First-principles data

According to r2SCAN meta-GGA, the zinc hafnium nitride ZnHfN2 in P3m1 has a mean atomic volume of 12.0 Å³ per atom.
According to DFT (PBEsol), the lithium gold oxide LiAuO2 in Cmcm has a mean atomic volume of 12.5 Å³ per atom.
At the DFT (PBEsol) level, Mg2Sc2Cu in I4/mmm (-1.5% uniaxial strain along [100]) shows a mean atomic volume of 20.1 Å³ per atom.
According to HSE06 hybrid DFT, the magnesium gallium silicide Mg2GaSi in Amm2 (-2.25% uniaxial strain along [100]) has a mean atomic volume of 19.1 Å³ per atom.
At the DFT (PBEsol) level, 2H-SiC in P63mc (-1.5% uniaxial strain along [0001]) shows a mean atomic volume of 10.2 Å³ per atom. Measurements on unstrained SiC (P63mc) find a volume of 10.34 Å³/atom (diffraction).
According to HSE06 hybrid DFT, SrNi2Si2N in I4/mmm (+1% uniaxial strain along [100]) has a mean atomic volume of 14.4 Å³ per atom.
According to PET-OMAD-S+D3(BJ) (machine-learned potential), rock-salt barium monoxide (at 4 GPa) has a mean atomic volume of 19.4 Å³ per atom.
At the r2SCAN meta-GGA level, cadmium selenide in R3m (-3% uniaxial strain along [1-100]) shows a mean atomic volume of 28.6 Å³ per atom. Measurements on unstrained CdSe (P63mc) find a volume of 28.05 Å³/atom (diffraction).
According to SG4, Ta2RhNiCu2Al2 in P-4m2 has a mean atomic volume of 13.8 Å³ per atom.
At the HSE06 hybrid DFT level, the potassium iodide KI2 in C2/m shows a mean atomic volume of 54.1 Å³ per atom.
According to r2SCAN meta-GGA, ScRhZn2 in I4/mmm has a mean atomic volume of 15.2 Å³ per atom.
At the PET-OMat-S (machine-learned potential) level, intermetallic IrAl4 in R-3m shows a mean atomic volume of 15.6 Å³ per atom.